Simulation summary

DFT-PBE run on C2N4Ta5Ti in Cm finished: ΔHf = -0.90 eV per atom
DFT-PBE run on Ta4C5 in I4/m finished: unit cell dimension a = 7.050 Å, cell length c = 4.394 Å, mass per unit volume = 11.92 g/cm3, ⟨dNN⟩ = 2.164 Å, shortest C–X distance (X in the first shell) = 2.160 Å, longest C bond length in the first coordination shell = 2.282 Å
DFT-PBE run on spinel Ga2MgO4, +1% (001) biaxial strain finished: mass per unit volume = 4.964 g/cm3, ⟨dNN⟩ = 2.003 Å, shortest Ga–X distance (X in the first shell) = 2.015 Å, longest Ga bond length in the first coordination shell = 2.039 Å, lattice strain Δd/d0 of the (001) planes = -1.216 % [measured: unstrained Ga2MgO4 (spinel, Fd-3m): density = 5.298 g/cm³ (X-ray density)]
DFT-PBEsol run on Nb3O8Ti in Immm, P = 16 GPa finished: N(E) within ~0.4 eV of EF = 0.477 states/eV per atom
DFT-PBE run on SiSn in Imm2 finished: mass per unit volume = 4.394 g/cm3, ⟨dNN⟩ = 2.557 Å, unit cell dimension a = 4.231 Å, lattice parameter b = 4.296 Å, cell length c = 30.52 Å, ⟨dNN⟩ (Sn site, 4-fold coordination) = 2.693 Å
revPBE run on CeB6 in Pm-3m finished: net spin moment = 0.10 μB/atom
PBE+D3(BJ) run on CuGaSSe in P3m1 finished: N(E) within ~0.2 eV of EF = 0.233 states/eV per atom, mean carrier speed at the Fermi energy = 2.360 10⁵ m/s
DFT (LDA) run on chalcopyrite AgGaS2, P = 1 GPa finished: atomic volume = 20.4 A^3/atom [measured: AgGaS2 (I-42d) at ambient pressure: volume = 21.15 Å³/atom (diffraction)]